DFT results

[DFT-PBEsol] Mg9LaY2 (space group C2/m, #12), neutral Mg vacancy (V_Mg) (site 2 of 3), 36-atom cell: density of states within about 0.4 eV of the Fermi level = 0.937 states/eV per atom
[r²SCAN+SOC] Pd6Ge2S (space group P-62m), (10-10) surface, 6.0 Å film (remark: doubtful: it includes the strain energy of another functional's geometry): surface energy = 1.43 J/m²
[DFT-PBEsol] RuCo2Ni2Al5 (space group P4mm, #99): density of states within about 0.2 eV of the Fermi level = 0.457 states/eV per atom, spin polarisation near the Fermi level = 6.75 %, shear modulus (Hill average) = 103.4 GPa, Young's modulus (Hill average) = 261.8 GPa, elastic constant C11 = 270.1 GPa, elastic constant C12 = 152.0 GPa
[HISS] SnGeS3 (space group P21/c, #14), S-site Br (Br_S) (site 2 of 3), 1 in 24: calculated widest gap near the Fermi level = 1.340 eV, calculated gap between filled and empty levels = 1.340 eV, net spin moment of the cell = 1 μB, largest spin moment on one atom = 0.187 μB; vs lab value: undoped SnGeS3 (P21/c): band gap 2.23 eV
[DFT-HSE06] (001) HfTaGe surface (space group P4/nmm, #129), 22.2 Å film: calculated band gap = 0.00 eV
[DFT-PBEsol] cubic perovskite BaNbO3 (space group Pm-3m, #221): density of states within about 0.4 eV of the Fermi level = 0.245 states/eV per atom
[DFT-HSE06] TaNiB (space group Cmcm, #63): calculated band gap = 0.00 eV
[DFT-r2SCAN] CaLa4Zn5 (space group P4/mmm, #123): formation energy = -0.31 eV per atom
[DFT-r2SCAN] CaZn2GaAl (space group I-4m2, #119), Zn-site Cd (Cd_Zn), 1 in 10: substitution energy = 0.43 eV
[TM] Hf3TiC2N2 (space group P4/mmm, #123), neutral Ti antisite on the Hf site (Ti_Hf) (next to 2 C and 4 N), 32-atom cell, from the pure elements (remark: doubtful: it includes the strain energy of another functional's geometry): formation energy = 0.56 eV
[DFT-PBEsol] Li2SrSiO4 (space group I-42m, #121), neutral Si antisite on the Li site (Si_Li), 32-atom cell: net spin moment of the cell = 0.999 μB, largest spin moment on one atom = 0.232 μB
[rVV10] UCu2As2 (space group P-3m1): density of states within about 0.4 eV of the Fermi level = 0.735 states/eV per atom, spin polarisation near the Fermi level = 88.06 %, largest spin moment on one atom = 1.859 μB
[vdW-DF3-opt2] (101) Sc3CuAl2 surface (space group P4/mmm, #123), 6.1 Å film: work function = 3.99 eV
[DFT-PBEsol] Li3CeSb2 (space group P-3m1), (10-10) surface, 15.7 Å film: largest spin moment on one atom = 0.927 μB
[DFT-HSE06] (010) Ca2Ir2InSn3 surface (space group Cm, #8), 10.8 Å film: calculated band gap = 0.00 eV
[DFT-PBEsol] (10-10) Cs2SnCl6 surface (space group P-3m1, #164), 18.7 Å film: calculated smallest direct gap = 2.672 eV; vs lab value: bulk Cs2SnCl6 (vacancy-ordered double perovskite, Fm-3m): band gap 3.9 eV
[DFT-PBEsol] SiO2 (space group R-3, #148), Si-site Ge (Ge_Si), 1 in 12: calculated widest gap near the Fermi level = 5.346 eV, calculated gap between filled and empty levels = 5.346 eV; vs lab value: undoped SiO2 (phase not stated): band gap 9.0 eV (indirect)
[BEEF-vdW] TiV2Ir (space group F-43m): density of states within about 0.4 eV of the Fermi level = 0.865 states/eV per atom
[HISS] (001) FeNb2O6 surface (space group C2/m, #12), 6.0 Å film: calculated band gap = 4.11 eV; vs lab value: bulk FeNb2O6 (columbite, Pbcn): band gap 2.08 eV (Fe2+ to Nb5+ charge transfer)
[DFT-PBEsol] Zr2TiVN4 (space group R3m, #160) (remark: without LO-TO splitting): highest zone-center phonon = 574 cm⁻¹
[HSE12] (110) L21 Rh2NiSn surface, 8.6 Å film (remark: doubtful): work function = 4.50 eV
[DFT-r2SCAN] Cs2WClBr5 (space group I4mm, #107): lattice constant a = 7.578 Å, lattice constant c = 10.70 Å
[GFN1-xTB (tight binding)] ordered Ge0.5Si5.5C (space group R3m, #160): density of states within about 0.4 eV of the Fermi level = 0.125 states/eV per atom
[DFT-r2SCAN] Ga8PAs4Sb3 (space group R3m), neutral Ga vacancy (site 7 of 8), 48-atom cell: mean outward shift of the defect site's first shell of neighbours = 0.006 Å, largest shift of a host atom = 0.175 Å
[DFT-r2SCAN] FeIn3 (space group P42/mnm, #136): onset of strong absorption (10 per μm) = 0.743 eV, reflectance at 589 nm = 51.05 %, refractive index at 589 nm = 5.251, refractive index at 193 nm = 0.621, extinction coefficient at 193 nm = 2.365
[N12] AgIn4 (space group I4/m), (001) surface, 7.3 Å film (remark: doubtful: the cell's symmetry or starting geometry may have kept it from a lower structure): density of states within about 0.2 eV of the Fermi level = 0.530 states/eV per atom
[r²SCAN+rVV10] In4Ga4SeTe7 (space group Pm, #6), neutral Se antisite on the Ga site (Se_Ga) (site 3 of 4), 32-atom cell, from the pure elements (remark: doubtful: it includes the strain energy of another functional's geometry): formation energy = 1.80 eV
[DFT-PBEsol] Ti2Nb2MoNi (space group P4mm, #99): transverse speed of sound in a polycrystal = 2.211 km/s, elastic Debye temperature = 299.2 K
[DFT-r2SCAN] Hf2Ti5N7 (space group R-3m, #166), Ti-site Pb (Pb_Ti) (site 3 of 3), 6.67% Pb: lattice constant a = 3.110 Å, lattice constant c = 52.60 Å, mean distance from the doped site to its 6 nearest neighbours = 2.380 Å, change in volume per atom = 3.784 %
[DFT-HSE06] Ca4Mg (space group I4/m), (101) surface, 11.1 Å film: density of states within about 0.2 eV of the Fermi level = 0.907 states/eV per atom
[DFT-r2SCAN] (110) W3Cr2 surface (space group P4/mmm, #123), 4.3 Å film: density of states within about 0.2 eV of the Fermi level = 1.048 states/eV per atom
[r²SCAN+D3(BJ)] HfTaS2Se2 (space group Cm, #8): mean spacing of the layers = 6.089 Å